Simulation summary

AlBiO4 in Cmmm; r2SCAN; atomic volume 11.2 A^3/atom
monoclinic WSTe in Pm, 2D slab, 1 ML; WC; computed minimum direct band gap 1.251 eV
cubic AuRh<sub>3</sub>Mn<sub>4</sub>Sb<sub>4</sub> in P-43m; LDA; electronic density of states near the Fermi level (within about 0.4 eV) 0.465 states/eV per atom; degree of spin polarisation around E<sub>F</sub> 46.16 %; highest spin moment of any atom 3.400 Bohr magnetons; E<sub>MAE</sub> (easy axis > 0) 0.000 meV/atom; K<sub>MCA</sub> (> 0 for an easy axis) 0.000 MJ/m³; orbital moment m<sub>orb</sub> of the most strongly magnetic element 0.045 Bohr magnetons
stishovite (SiO<sub>2</sub>) in P4<sub>2</sub>/mnm, point defect V<sub>O</sub> (q = 0), 24-atom supercell; B3LYP; computed largest energy gap near the Fermi level 5.468 eV; computed energy gap between occupied and unoccupied states 5.468 eV; vs experimental value: undoped SiO2 (P42/mnm): optical gap = 8.75 eV (single crystal, 290 K, optical absorption threshold)
CdHgSeTe in P3m1; r2SCAN; a-axis lattice constant 4.505 Å; lattice parameter c 22.01 Å
tetragonal SnLa<sub>6</sub>Mg in P4/mmm; MS0; electronic density of states near the Fermi level (within about 0.4 eV) 1.232 states/eV per atom
monoclinic Al<sub>3</sub>CoTi<sub>4</sub> in Cm, (010)-oriented surface, film thickness 7.5 Å; rev-vdW-DF2; computed band gap E<sub>g</sub> 0.00 eV
triclinic RbICl in P-1; HSE06; a-axis lattice constant 4.700 Å; lattice parameter b 4.702 Å; lattice parameter c 11.91 Å
Ca3MgPd8 in P1, neutral Ca vacancy (next to 4 Ca and 12 Pd), 36-atom cell; PBEsol; electronic density of states near the Fermi level (within about 0.4 eV) 0.534 states/eV per atom
monoclinic Ge<sub>4</sub>Si<sub>11</sub>C in Cm, point defect V<sub>Si</sub> (q = 0) (site 7 of 11), 32-atom simulation cell, with respect to the elemental phases; r2SCAN (remark: doubtful: it includes the strain energy of another functional's geometry); E<sub>form</sub> 2.87 eV
monoclinic GaAlCuPt<sub>4</sub>La in P2/m; r2SCAN; atomic volume 17.4 A^3/atom
tetragonal Sc<sub>3</sub>Si<sub>2</sub> in P4/mbm, point defect Al<sub>Si</sub>, 1 out of 12; PET-OMat-S (machine-learned potential); substitution energy 1.07 eV